Simulation summary

| crystal | symmetry | case | theory | remark | result | measured |
|---|---|---|---|---|---|---|
| orthorhombic MnCd₃S₄ | Pmm2, orthorhombic | - | DFT (PBEsol) | - | CBM effective mass 0.18 m_e | - |
| orthorhombic IrVSi₂ | Pmc2₁, orthorhombic | ε_biax = -3% in the (001) plane | LDA+SOC | - | calculated energy band gap 0.0 eV | - |
| tetragonal ZnBeO₂ | I-42d, tetragonal | - | DFT (PBE) | doubtful: it includes the strain energy of another functional's geometry | enthalpy of formation -2.0 eV per atom | - |
| cubic PtTiMo₆ | Pm-3, cubic | - | DFT (PBEsol) | doubtful | average DOS within approximately ±0.2 eV of the Fermi level 0.487 states/eV per atom | - |
| B2 MgGd | Pm-3m, cubic | - | PET-OMat-S (machine-learned potential) | - | mean atomic volume 28 Å³ per atom | volume 27.96 Å³/atom (diffraction) |
| trigonal ordered W₀.₅Mo₀.₅S₁.₅Se₀.₅ | P3m1, trigonal | (0001) in-plane biaxial strain of -4.5%, no out-of-plane cell relaxation | PBE+D3(BJ) | - | static relative permittivity 14 | - |
| tetragonal IrScSi₃ | I4mm, tetragonal | +1.5% axial strain in the [110] direction | DFT (PBEsol) | - | cell length a 4.075 Å; cell length c 9.744 Å; ρ 6.600 g/cm³; average nearest-neighbour interatomic distance 2.434 Å; shortest Si–X distance (X in the first shell) 2.279 Å; maximum distance from Si to its first-shell neighbors 2.504 Å | - |
| cubic perovskite SnPbO₃ | Pm-3m, cubic | - | MS2 | doubtful | reciprocal of the direction-averaged inverse hole effective mass 1.419 m_e | - |
| SnSiO4 | P2 | +1.6% biaxial strain in the (100) plane, other dimensions held | MACE-MPA-0 (machine-learned potential) | - | strain energy E_s 1.722 meV per atom; average of the two in-plane principal stresses (tension taken as positive) 1.133 GPa | - |
| rhombohedral TiTaC₂ | R-3m, rhombohedral | - | DFT (LDA) | - | calculated energy band gap 0.0 eV | - |
| rhombohedral ordered Sn₀.₅Ge₀.₅AlO₃ | R3, rhombohedral | ε_biax = -1.2% in the (0001) plane | WC | - | calculated energy band gap 1.4 eV | - |
| monoclinic ordered Si₀.₅Ge₀.₅ | Pm, monoclinic | - | DFT (PBEsol) | - | shortest Si–X distance (X in the first shell) 2.358 Å; maximum distance from Si to its first-shell neighbors 2.416 Å | - |
| rhombohedral SnCaF₄ | R-3m, rhombohedral | - | DFT (PBEsol) | - | ρ 4.406 g/cm³; average nearest-neighbour interatomic distance 2.378 Å; cell length a 3.973 Å; cell length c 19.42 Å; mean Ca-site bond distance (CN = 8) 2.387 Å | - |
| rhombohedral ZnPbTe₂ | R-3m, rhombohedral | - | rSCAN | - | average DOS within approximately ±0.2 eV of the Fermi level 0.109 states/eV per atom | - |
| schuetteite (Hg₃SO₆) | P3₁21, trigonal | ε_biax = +1.2% in the (0001) plane | r2SCAN+D3(BJ) | - | cell length a 7.183 Å; cell length c 9.860 Å; ρ 8.253 g/cm³; average nearest-neighbour interatomic distance 1.799 Å; shortest O–X distance (X in the first shell) 1.474 Å; maximum distance from O to its first-shell neighbors 2.154 Å | unstrained Hg3SO6 (schuetteite, P3121): density 8.18 g/cm³ (synthetic, specific gravity); unstrained Hg3SO6 (P3121): a = 7.043, c = 10.017 Å |
| trigonal ordered Sn₀.₂Si₀.₈C | P3m1, trigonal | +1.5% axial strain in the [11-20] direction | DFT (PBEsol) | - | cell length a 3.179 Å; cell length c 13.05 Å; ρ 4.196 g/cm³; average nearest-neighbour interatomic distance 1.904 Å; shortest C–X distance (X in the first shell) 1.846 Å; maximum distance from C to its first-shell neighbors 2.055 Å | - |
| RbAu3Se2 | P-3m1 | - | DFT (PBEsol) | - | mean atomic volume 28 Å³ per atom | volume 28.17 Å³/atom (diffraction) |
| orthorhombic ordered Hf₀.₂₅Zr₀.₅Ti₀.₂₅Si | Pmm2, orthorhombic | - | DFT (r2SCAN) | - | cell length a 3.770 Å; unit cell dimension b 7.574 Å; cell length c 4.831 Å; ρ 6.273 g/cm³; average nearest-neighbour interatomic distance 2.666 Å; shortest Hf–X distance (X in the first shell) 2.761 Å | - |
| cubic GeS | Fm-3m, cubic | - | DFT (PBEsol) | - | bulk elastic modulus 72 GPa | GeS (alpha-SnS type, Pnma): bulk modulus 40.7 GPa |
| monoclinic Sc₃BN₄ | Pm, monoclinic | under an applied pressure of 6 GPa | DFT (r2SCAN) | - | reciprocal of the direction-averaged inverse hole effective mass 1.000 m_e | - |
| trigonal PtK₂Si₂ | P-3m1, trigonal | - | TPSS | - | calculated energy band gap 0.0 eV | - |
| monoclinic ordered Ta₀.₅Nb₀.₅NiAl₂ | Cm, monoclinic | under an applied pressure of 10 GPa | RPBE | - | calculated energy band gap 0.0 eV | - |
| tetragonal GeBiSbSe₄ | I-4m2, tetragonal | - | DFT (PBE) | doubtful: it includes the strain energy of another functional's geometry | enthalpy of formation -0.2 eV per atom | - |
| orthorhombic V₂GeO₄F₂ | Pnma, orthorhombic | ε_biax = +2% in the (100) plane | PET-OMat-S (machine-learned potential) | - | strain energy E_s 4.350 meV per atom; average of the two in-plane principal stresses (tension taken as positive) 2.828 GPa | - |